Simulation summary

At the DFT (r2SCAN) level, Y3InBr3 (Pm-3m) shows a 300 K resistivity of 8-nm-wide square nanowires calculated with the r²SCAN functional of 92.8 μΩ cm.
According to the Bethe-Salpeter equation (on r²SCAN's bands), CaNbO2N (calcium niobium oxynitride) (Cc) has a Bethe-Salpeter binding energy Eb of the first singlet exciton of 0.366 eV, an energy of the first bright exciton relative to the lowest singlet exciton of 0.000 meV, a total oscillator strength f_tot of the first bright exciton of 0.55 per nm³ and an exciton singlet–triplet splitting of 130.7 meV.
According to DFT (r2SCAN), W2MnB2 (P4/mbm) has a magnetic moment per atom of 0.00 μB/atom.
According to hybrid DFT (HSE06), Ag2ZrCl6 (P-31m) has a theoretical minimum direct band gap of 3.71 eV.
At the PBEsol, for the best-conducting or the mean polarisation level, TiNb8C8 (P-31m) (wavelength: 633, thickness: 10) (remark: above a zero of ε1 at 0.29 eV that is too damped to count) shows a lowest plasmon energy ħω_p (highest-conductivity or averaged polarization) of 22.31 eV.
According to DFT (r2SCAN), HfCoSn (P-62m) has a largest local moment of 1.24 μ_B, a magnetization of 0.00 T, a magnitude of the spin polarisation P at the Fermi energy of 0.0 % and a ferromagnetic stabilization energy relative to the lowest competing magnetic order of -73 meV per magnetic atom.
At the DFT (r2SCAN) level, MgBe2F6 (C2) shows an εs of 3.6.
At the hybrid DFT (HSE06) level, Pb2HgBr6 (P-1) shows a theoretical energy band gap of 3.38 eV.
At the a learned potential, Reuss's bound at 300 K, on a structure that the potential relaxed and DFT didn't level, Co3IrAs4 (Pm) shows a bulk modulus in the Reuss approximation at 300 K computed with a machine-learned force field of 153.7 GPa.
According to r²SCAN, on the structure from HSE06, of the electrons alone, at long wavelengths, LiBaF3 (lithium barium fluoride) (Pm-3m) has a r2SCAN refractive index of 1.579 and a r²SCAN-calculated refractive index anisotropy Δn of 0.000. Measurements on it find a refractive index of 1.5 (at 589 nm).
According to r²SCAN+rVV10, Cs2NaSbCl6 double perovskite has an electron effective mass for density of states calculations of 1.63 m_e, a minimum directional electron effective mass of 0.63 m_e, a heaviest principal electron mass of 0.63 m_e, an interband spacing to the next-higher band at the electron band edge of 1.00 eV, a DOS effective mass md* for holes of 8.39 m_e and a mh* along the lightest direction of 2.48 m_e.
At the DD-r²SCANH with spin-orbit coupling level, Cd2SbI (I-42d) shows an Eg^dir − Eg (DD-r2SCANH) of 0.00 eV.
At the PBEsol, harmonic level, BaHoCu2O5 (P4/mmm) shows a lowest Γ-point optical phonon frequency (PBEsol, negative if imaginary) of 80 cm-1, a highest Γ-point phonon frequency without LO-TO splitting (PBEsol) of 547 cm-1, a minimum phonon wavenumber over wave vectors that double the unit cell (DFT-PBEsol, negative when imaginary) of 51 cm-1, a largest imaginary phonon frequency from PBEsol (shown as negative, 0 if none) of 0 cm-1, a maximum phonon frequency (PBEsol) of 547 cm-1 and a PBEsol mean phonon frequency ⟨ω⟩ of 273 cm-1.
According to G0W0 with spin-orbit coupling, BaPb2S3 (Pmmn) has a theoretical energy band gap of 1.79 eV.
According to HSE06+D3, KAuTe (P63/mmc) has a magnetic moment per atom of 0.00 μB/atom.
At the DFT (r2SCAN) level, LiHg3 (P63/mmc) shows a density ρ of 11.76 g/cm³, an energy above the lowest-energy combination of other phases of 7 meV atom⁻¹, an E_coh per atom of 0.95 eV atom⁻¹ and a total density of states (TDOS) at EF of 0.27 per eV per atom.
According to hybrid DFT (HSE06), CsCrF6 (R-3) has a theoretical minimum direct band gap of 2.83 eV.
At the DFT (r2SCAN) level, ScGa (Cmcm) (remark: the magnetic order is undecided) shows a largest local moment of 0.10 μ_B, a magnetization of 0.06 T, a magnitude of the spin polarisation P at the Fermi energy of 24 % and a ferromagnetic stabilization energy relative to the lowest competing magnetic order of 2 meV per magnetic atom.
At the r²SCAN+rVV10 level, RaAsS3 (C2/m) shows a mean atomic volume of 28.0 Å3/atom.
At the Boltzmann equation in PET-MAD (on a structure that the potential relaxed and DFT didn't) level, ZnF2 (zinc fluoride) (I4/m) (temperature: 300) shows an average κL at 300 K (MLIP, BTE) of 3.70 W/(m K), a MLIP-BTE lattice thermal conductivity κL in the best-conducting direction at 300 K of 6.60 W/(m K), a smallest principal value of the MLIP-based BTE lattice thermal conductivity tensor at 300 K of 2.30 W/(m K), a κph anisotropy ratio (max/min, 300 K, MLFF + BTE) of 2.88, an orientation-averaged phonon thermal conductivity at 300 K excluding phonon-isotope scattering (BTE with MLIP force constants) of 3.70 W/(m K) and an average phonon broadening relative to mode frequency at 300 K from the BTE with a machine-learning force field of 4.2 %.
According to r²SCAN+rVV10, Li2BaSnSe4 (I-42m) has a density ρ of 4.53 g/cm³, an energy above the lowest-energy combination of other phases of -35 meV atom⁻¹ and an E_coh per atom of 3.82 eV atom⁻¹.
At the DFT (r2SCAN) level, InNbTe2 (P63/mmc) shows a magnetic moment per atom of 0.00 μB/atom.
At the DFT (r2SCAN) level, CaCl2 (calcium chloride) (Pa-3) shows a mean atomic volume of 25.9 Å3/atom. Experiment gives CaCl2 (Pnnm) a volume of 28.09 Å³/atom (diffraction).
According to a learned potential, harmonic, on a structure that the potential relaxed and DFT didn't, PbF3 (R-3) has a minimum optical mode frequency at Γ from a machine-learning force field (MLFF, imaginary modes negative) of -48 cm-1, a highest zone-centre mode wavenumber from an ML force field neglecting LO/TO splitting of 557 cm-1, a minimum phonon frequency over cell-doubling q-points with a machine-learned interatomic potential (negative values denote imaginary frequencies) of -37 cm-1, a MLIP minimum phonon frequency ω_min (negative if imaginary, otherwise 0) of -48 cm-1 and a MLIP maximum phonon frequency of 566 cm-1.